DFT results

Task: estimate the PBEsol result for orthorhombic Sn4C2PSe in Amm2.
Answer: density of states within about 0.4 eV of the Fermi level 0.220 states/eV per atom

Task: estimate the BLYP result for a substitutional As impurity at the S site (AsS) (site 2 of 6) in monoclinic Mg3Cd4S6Se in Cm (1 of 12 replaced).
Answer: net spin moment of the cell 1.003 μB and largest spin moment on one atom 0.308 μB

Q: What does PBEsol give for tetragonal MnRu5Al10 in I4mm?
A: The volume is 13.5 Å³ per atom.

Q: What does r²SCAN give for Ti substituting for Ru in RuH in Fm-3m (1 in 16)?
A: The density of states within about 0.4 eV of the Fermi level is 0.562 states/eV per atom.

Q: What does PET-OMat-S (machine-learned potential) give for orthorhombic MoCuRu3Ni3 in Pmm2?
A: The formation energy is 0.09 eV per atom.

Task: estimate the HSE06 result for a substitutional Se impurity at the O site (SeO) (next to 1 Al) in tetragonal tricalcium aluminate in I4/mmm (1 of 30 replaced).
Answer: calculated widest gap near the Fermi level 4.214 eV and calculated gap between filled and empty levels 4.214 eV

Task: estimate the PBEsol result for a neutral Sc antisite on the Fe site (ScFe) in tetragonal ScFe4Al8 in I4/mmm (26-atom supercell, elemental reference states).
Answer: formation energy 2.00 eV

Q: What does LDA give for the (100) facet of tetragonal BaGa in I4/mmm (t_film = 11.0 Å) (remark: doubtful)?
A: The density of states within about 0.2 eV of the Fermi level is 0.958 states/eV per atom.

Q: What does PBEsol give for the (11-20) facet of rhombohedral Ga4AlAs4Sb in R3m (t_film = 4.1 Å)?
A: The ionization potential is 5.21 eV.

Q: What does r²SCAN+D3(BJ)-ATM give for a neutral As-on-In antisite (site 2 of 3) in In3Al3P2As4 in P3m1 (48-atom cell, from the pure elements)?
A: The formation energy is 1.99 eV.

Q: What does PBEsol give for monoclinic Rh3Ni2CuAl6 in C2/m?
A: The formation energy is -0.78 eV per atom.

Q: What does r²SCAN give for a neutral Ru vacancy (VRu) in cubic MnRuIrGe in F-43m (32-atom supercell)?
A: The density of states within about 0.4 eV of the Fermi level is 0.468 states/eV per atom, the spin polarisation near the Fermi level is 77.29 %, the net spin moment of the cell is 30.57 μB and the largest spin moment on one atom is 3.796 μB.

Task: estimate the r²SCAN+rVV10 result for a neutral O interstitial (O_i) in rhombohedral MgZnGa4O8 in R3m (28-atom supercell).
Answer: calculated widest gap near the Fermi level 2.646 eV and calculated gap between filled and empty levels 2.646 eV
Experimentally, undoped MgZnGa4O8 (alloy, Fd-3m) has a band gap of 4.75 eV (optical absorption).

Q: What does HSE06 give for monoclinic K2Cd2STeSe in Cm?
A: The calculated band gap is 2.21 eV.

Task: estimate the PBEsol result for the (001) facet of triclinic Hf2Zr2C3 in P-1 (t_film = 5.6 Å).
Answer: surface energy 2.21 J/m²

Q: What does LDA give for orthorhombic Ir6Zn5Ge in Cmmm (remark: doubtful: it includes the strain energy of another functional's geometry)?
A: The formation energy is -0.21 eV per atom.